Task: estimate the PBE+D3(BJ) result for Hf3S5Se3Zr in Pm (+1.5% uniaxial deformation along [100]).
Answer: volume 22.8 Å³/atom

In experiments on ZnGeN2 (Pna21), the band gap is 3.2 eV.
Task: estimate the PBE result for zinc germanium nitride (ZnGeN2) in P21/c.
Answer: calculated band gap 1.45 eV

Measurements on NbO2 (rutile type, P42/mnm) at ambient pressure find a density of 5.9 g/cm³. Measurements on NbO2 (rutile, P42/mnm) at ambient pressure find a = 4.84 Å.
Q: What does r2SCAN give for rutile niobium dioxide in P42/mnm (under 3 GPa)?
A: The lattice constant a is 4.926 Å, the lattice constant c is 2.877 Å, the density is 5.942 g/cm³, the mean distance to the nearest neighbour is 1.995 Å, the shortest distance from Nb to its first shell of neighbours is 1.995 Å and the longest distance from Nb to its first shell of neighbours is 2.070 Å.

Task: estimate the PBE result for In2N5Sc3 in I4/mmm (remark: doubtful).
Answer: hole mass (harmonic mean over directions) 0.496 m_e

Task: estimate the PBE result for Au2In3Pd in R3m (under biaxial strain of +0.5% in the (0001) plane).
Answer: strain normal to the (0001) plane -0.621 %

Q: What does LDA give for CNNb2 in Imm2 ((001)-plane biaxial strain: +1.5%, cell clamped out of plane)?
A: The density of states within about 0.2 eV of the Fermi level is 0.546 states/eV per atom and the mean Fermi velocity is 3.249 10⁵ m/s.

Q: What does PBE give for Co3Cu4Pt in P3m1?
A: The magnetic moment is 0.60 μB/atom.

Q: What does rev-vdW-DF2 give for Pb2Si3C3Sn2 in R3m?
A: The density is 6.826 g/cm³, the mean distance to the nearest neighbour is 2.186 Å, the lattice constant a is 3.243 Å, the lattice constant c is 61.88 Å and the mean distance from the Pb site to its first shell of neighbours is 3.094 Å.

When ZnSe (F-43m) is measured, the formation enthalpy is -163 kJ/mol.
Task: estimate the r2SCAN+rVV10 result for zinc-blende ZnSe in F-43m (remark: doubtful: it includes the strain energy of another functional's geometry).
Answer: formation energy -0.82 eV/atom

Task: estimate the PBEsol result for BiInS2 in P-6m2 (under 1.5 GPa).
Answer: lattice constant a 3.749 Å, lattice constant c 8.753 Å, density 6.045 g/cm³, mean distance to the nearest neighbour 2.667 Å, shortest distance from Bi to its first shell of neighbours 2.783 Å and longest distance from Bi to its first shell of neighbours 2.783 Å

Measurements on SrFeO2 (P4/mmm) find a volume of 13.84 Å³/atom (diffraction).
Q: What does SevenNet-l3i5 (machine-learned potential) give for infinite-layer SrFeO2 in P4/mmm?
A: The volume is 14.4 Å³/atom.

Q: What does MACE-MPA-0 (machine-learned potential) give for ScCu2InO4 in P2/m?
A: The volume is 13.8 Å³/atom.

Task: estimate the PBEsol result for BiCaI in Fmmm (under 6 GPa) (remark: doubtful).
Answer: density of states within about 0.2 eV of the Fermi level 0.198 states/eV per atom

Task: estimate the PBE result for Al11Ta2Ti3 in P4mm (+2.4% uniaxial deformation along [100]).
Answer: calculated band gap 0.00 eV

Task: estimate the PBEsol result for Cu5Ni2 in C2/m.
Answer: density of states within about 0.2 eV of the Fermi level 0.520 states/eV per atom

Task: estimate the PBEsol result for AlO8Si2Ta in I-4m2.
Answer: hole mass (harmonic mean over directions) 1.808 m_e